{"compound": "La2PuTaN5", "space_group": "Cmc21", "method": "DFT-HSE06", "calculated least direct gap [eV]": 1.73}
{"compound": "rock-salt CaO", "method": "DFT-HSE06", "calculated least direct gap [eV]": 5.73, "calculated band gap with spin-orbit coupling [eV]": 5.30, "experiment": "smallest direct gap 6.88 eV (NaCl type, single crystal, 2 K, direct gap at X point), band gap 7.0 eV"}
{"compound": "ZnInBr3", "space_group": "#1", "method": "DFT-HSE06", "calculated least direct gap [eV]": 3.74, "calculated band gap with spin-orbit coupling [eV]": 3.63}
{"compound": "Ca2NF", "space_group": "#227", "method": "GW (G0W0@r²SCAN)", "calculated least direct gap [eV]": 3.60, "quasiparticle weight at valence top": 0.74, "quasiparticle weight at conduction bottom": 0.83}
{"compound": "HgWO3F2", "space_group": "#11", "method": "DFT-HSE06", "calculated least direct gap [eV]": 5.10, "calculated band gap with spin-orbit coupling [eV]": 4.69, "calculated least direct gap with spin-orbit coupling [eV]": 4.96}
{"compound": "K4NiP2S8", "space_group": "#2", "method": "DFT-HSE06", "calculated least direct gap [eV]": 3.06, "calculated band gap with spin-orbit coupling [eV]": 3.01}
{"compound": "zircon-type CaCrO4", "method": "GW (G0W0@r²SCAN)", "calculated least direct gap [eV]": 4.74, "quasiparticle weight at valence top": 0.74, "quasiparticle weight at conduction bottom": 0.75}
{"compound": "Cs2BaCl4", "space_group": "#55", "method": "DFT-HSE06", "calculated least direct gap [eV]": 6.26, "calculated band gap with spin-orbit coupling [eV]": 6.22}
{"compound": "Bi4Cu4S9", "space_group": "#62", "method": "DFT-HSE06", "calculated least direct gap [eV]": 1.55, "calculated band gap with spin-orbit coupling [eV]": 0.98, "calculated least direct gap with spin-orbit coupling [eV]": 0.98}
{"compound": "InB5O8(OH)2", "space_group": "#5", "method": "DFT-HSE06", "calculated least direct gap [eV]": 6.75, "calculated band gap with spin-orbit coupling [eV]": 6.65}
{"compound": "Ag3In2GaSe6", "space_group": "#5", "method": "r²SCAN+rVV10", "calculated least direct gap [eV]": 0.51}
{"compound": "CTAS (Ca3Al3TaSi2O14)", "method": "DFT-HSE06", "calculated least direct gap [eV]": 6.52, "calculated band gap with spin-orbit coupling [eV]": 6.39, "calculated least direct gap with spin-orbit coupling [eV]": 6.48}